DFT results

At the DFT-HSE06 level, Ba3Sn2O7 (space group Cmmm) (-0.8% biaxial strain in the (100) plane) shows a volume of 16 Å3/atom. At the DFT-r2SCAN level, ordered Ga$_{0.375}$Al$_{0.625}$P$_{0.125}$As$_{0.875}$ (space group Pm) shows a volume of 23 Å3/atom. At the DFT-PBEsol level, Ti4MnSe8 (space group R-3m) shows a volume of 20 Å3/atom. At the rVV10 level, Se$_{5}$V$_{2}$ (space group Pmmn) shows a volume of 29 Å3/atom. According to HSE06+D3, C8H10N14O4 (space group P-1) (-2% biaxial strain in the (001) plane) has a volume of 10 Å3/atom. Measurements on unstrained C8H10N14O4 (P-1) find a volume of 9.96 Å³/atom (150 K, diffraction). According to DFT-r2SCAN, P$_{2}$Pt$_{10}$TiZn (space group I4/mmm) has a volume of 15 Å3/atom. According to DFT-r2SCAN, CuIn3 (space group P3m1) has a volume of 22 Å3/atom. At the PET-OMat-S+D3(BJ) (machine-learned potential) level, AuOSY (space group Cmme) (under biaxial strain of -1% in the (001) plane) shows a volume of 17 Å3/atom. At the GFN1-xTB (tight binding) level, O$_{2}$Ti (space group P6$_{3}$/mmc) (at a pressure of 4 GPa) shows a volume of 20 Å3/atom. Experimentally, O2Ti (P42/mnm) at ambient pressure has a volume of 10.38 Å³/atom (diffraction). At the GFN1-xTB (tight binding) level, IrRu$_{6}$ (space group R$\bar{3}$m) shows a volume of 14 Å3/atom. At the DFT-PBEsol level, OZr$_{3}$ (space group P6$_{3}$22) shows a volume of 17 Å3/atom. When OZr3 (R-3c) is measured, the volume is 17.83 Å³/atom (diffraction). According to PET-OMat-S (machine-learned potential), Al8P5Bi3 (space group Amm2) has a volume of 25 Å3/atom.